KNbS2 (P63/mmc): theory against experiment

Lattice constant c: calculated: PBEsol 15.43 Å; r²SCAN 15.54 Å | experiment: 16.22 Å
Lattice constant a: calculated: PBEsol 3.419 Å; r²SCAN 3.461 Å | experiment: 3.345 Å (diffraction)
Volume: calculated: rev-vdW-DF2 19.9 Å³/atom; HSE06 19.88 Å³/atom; HSE06+D3 18.76 Å³/atom; PET-MAD-S 1.6 (machine-learned potential) 20.18 Å³/atom; r2SCANh 20.02 Å³/atom; r²SCAN 20.17 Å³/atom; PBEsol 19.52 Å³/atom; HSEsol 19.25 Å³/atom; PET-OMat-S+D3(BJ) (machine-learned potential) 19.72 Å³/atom; BEEF-vdW 20.59 Å³/atom; LDA 18.86 Å³/atom; PBE 20.38 Å³/atom; PET-OMAD-S (machine-learned potential) 19.52 Å³/atom; the RPA on the volume (on r2SCAN's orbitals) 19.88 Å³/atom | experiment: 19.65 Å³/atom (diffraction)